Simulation summary

Crystal  Space group  System  Functional  Computed band gap [eV]  experiment
V3BO  Cmcm, orthorhombic  -  PBEsol  0.00  -
Sc2O3  Fddd, orthorhombic  NSP calculation  r2SCAN  3.76  Sc2O3 (Ia-3): band gap = 5.7 eV
MoIn2O6  C2/c, monoclinic  -  r2SCAN  2.35  -
ReMnF6  R-3, rhombohedral  -  r²SCAN+U  2.61  -
CoWO6C  P21/c, monoclinic  -  r²SCAN+U+rVV10  2.32  -
Fe6Ca5O14  Cm, monoclinic  -  HSE06  3.98  -
Hg3AsSe4Br  P63mc, hexagonal  -  r²SCAN+rVV10  1.43  band gap = 2.1 eV (optical absorption)
AcAgCdSb2  P3m1  -  HSE06  0.65  -
MnNH·NH3  P21/c  -  HSE06  2.75  -
NaCl-type HfC  -  -  r2SCAN  0.00  -
RbBF4  Pnma, orthorhombic  -  HSE06  10.33  -
MoTi3N5  P21, monoclinic  -  r2SCAN  0.00  -